N12 run on monoclinic NaAsS₂ [C2/c] finished: shear sound speed (polycrystalline) = 2.097 km s⁻¹, Debye temperature Θ_D from the average sound velocity = 247.3 K
MACE-MPA-0 (machine-learned potential) run on tetragonal RhNi₂Co₃ [P4/mmm] finished: VRH shear modulus G = 115.7 GPa, Young's modulus (Voigt–Reuss–Hill average) = 294.3 GPa, single-crystal elastic constant C11 = 381.1 GPa, single-crystal elastic constant C12 = 98.71 GPa, single-crystal elastic constant C13 = 163.7 GPa, single-crystal elastic constant C33 = 321.1 GPa
MACE-MPA-0 (machine-learned potential) run on Sn6SiO8 [F-43m] finished: lowest zone-center optical phonon frequency (negative if imaginary) = -46.63 cm^-1
r²SCAN run on trigonal Ga₂AlN₃ [P3m1], under an applied pressure of 20 GPa finished: cell volume per atom = 10 Å³ per atom
r²SCAN run on orthorhombic CsIn₃Br₄ [Cmmm] (remark: doubtful) finished: electron band mass = 0.39 m₀
GGA-PBEsol run on tetragonal Na₂LiAlI₄ [I4/mmm] finished: directionally averaged hole effective mass (harmonic mean) = 0.153 m₀, VRH shear modulus G = 9.62 GPa, Young's modulus (Voigt–Reuss–Hill average) = 24.66 GPa, single-crystal elastic constant C11 = 41.71 GPa, single-crystal elastic constant C12 = 5.71 GPa
r²SCAN run on rhombohedral ordered Mg₀.₇₅Cd₀.₂₅Se₀.₅Te₀.₅ [R3m] finished: E_f = -1.1 eV/atom
r²SCAN+SOC run on rhombohedral Ti₇TaC₄ [R3m] finished: cell volume per atom = 13 Å³ per atom
SevenNet-l3i5 (machine-learned potential) run on tetragonal KLi₂CuO₂ [I4/mmm] finished: cell volume per atom = 13 Å³ per atom
PBE0 run on rhombohedral ordered Cd₀.₄Mg₀.₆S₀.₄Te₀.₆ [R3m] finished: calculated bandgap energy = 2.2 eV
GGA-PBEsol run on LuTaO4 [Cmcm] finished: lowest zone-center optical phonon frequency (negative if imaginary) = 82.19 cm^-1, direction-averaged optical dielectric constant = 3.667, directionally averaged long-wavelength refractive index = 1.915 [observed: LuTaO4 (M'-type fergusonite, P2/a, P2/c): electronic permittivity 4.18 (ceramic, 300 K, infrared reflectivity fit)]
HSE run on monoclinic Sr₂ScNbO₆ [C2/m], +1.2% [001]/[010] shear strain finished: calculated bandgap energy = 4.5 eV
MACE-MPA-0 (machine-learned potential) run on CaFeMnP2 [I-4m2] (remark: doubtful: it relaxed to a cell whose proportions differ from the given one's by over 8%) finished: E_f = -0.8 eV/atom
DFT-LDA run on Rb2Zn2OSe2 [C2/m] finished: cell volume per atom = 22 Å³ per atom
DSH run on Cu3VS3Se [R3m] finished: calculated bandgap energy = 2.6 eV
DFT-LDA run on HfTaO4 [I41md], on the lattice of HfVO4 finished: calculated bandgap energy = 0.0 eV
WC run on ScAgF4 [P4/mmm] finished: electron band mass = 0.60 m₀
GGA-PBEsol run on tetragonal TiInSb [P4/nmm] finished: single-crystal elastic constant C33 = 148.3 GPa, single-crystal elastic constant C44 = 27.94 GPa, direction-averaged ω_p = 4.384 eV, unscreened plasma energy in the basal plane = 4.597 eV, ω_p ∥ c = 3.925 eV, orientationally averaged ρλ figure of merit = 11.15 10⁻¹⁶ Ω m²
HISS run on tetragonal InHCl [I4/mmm], under an applied pressure of 6 GPa finished: calculated minimum direct band gap = 3.286 eV
PET-MAD-S 1.6 (machine-learned potential) run on tetragonal Ti₂Al₃ [P4/m] finished: single-crystal elastic constant C44 = 98.83 GPa, Poisson's ratio (Hill) = 0.203, longitudinal wave velocity of the polycrystalline aggregate = 7.484 km s⁻¹, shear sound speed (polycrystalline) = 4.567 km s⁻¹, Debye temperature Θ_D from the average sound velocity = 597.4 K
HSE run on tetragonal ordered Hf₀.₅Zr₀.₅GeO₄ [I4̄m2], -0.8% isotropic strain within the (100) plane finished: calculated bandgap energy = 6.4 eV
PET-OMat-S (machine-learned potential) run on cubic LuAl [Pm3̄m] finished: highest Γ-point phonon frequency of the simulation cell = 256.0 cm^-1
WC run on monoclinic K₄InI₃Br₂ [C2/m], +3% uniaxial strain parallel to [010] finished: calculated bandgap energy = 2.8 eV
GGA-PBEsol run on monoclinic LaYMo₂N₆ [Pm], +2.4% [001] uniaxial strain, lateral dimensions fixed finished: lowest zone-center optical phonon frequency (negative if imaginary) = 44.46 cm^-1
r²SCAN run on MoAl3Cu2 [P4/mmm] finished: direction-averaged ω_p = 6.346 eV, unscreened plasma energy in the basal plane = 6.128 eV, ω_p ∥ c = 6.763 eV, orientationally averaged ρλ figure of merit = 8.298 10⁻¹⁶ Ω m², ρ_0λ within the basal plane = 8.813 10⁻¹⁶ Ω m², c-axis resistivity scaling figure of merit (ρ_0λ) = 7.430 10⁻¹⁶ Ω m²
vdW-DF3-opt2 run on cubic In₃BN₄ [P4̄3m] finished: E_f = -0.1 eV/atom
r²SCAN run on trigonal silicon carbide (SiC) [P3m1], -3% uniaxial strain parallel to [112̄0] (remark: without LO-TO splitting) finished: highest phonon wavenumber at q = 0 (without LO–TO splitting) = 958 cm^-1 [observed: unstrained SiC (3C (zinc blende), F-43m): highest zone-centre phonon 797.5 cm⁻¹ (292 K, FTIR reflectance)]
GGA-PBEsol run on Ti2MoRu9 [P-3m1] finished: lowest zone-center optical phonon frequency (negative if imaginary) = 93.95 cm^-1
GGA-PBEsol run on Cu3BiTe4 [C2/m] finished: E_f = 0.0 eV/atom
GGA-PBEsol run on orthorhombic ordered SrRu₂SiAs₀.₅P₀.₅ [Amm2], -1% uniaxial strain parallel to [010] (remark: without LO-TO splitting) finished: highest phonon wavenumber at q = 0 (without LO–TO splitting) = 400 cm^-1
LDA+SOC run on trigonal Th₂As₂Se [P3̄m1] finished: B_0 = 90 GPa
HISS run on ZrAuGa2 [P4/mmm], at 1.5 GPa finished: lowest zone-center optical phonon frequency (negative if imaginary) = 67.69 cm^-1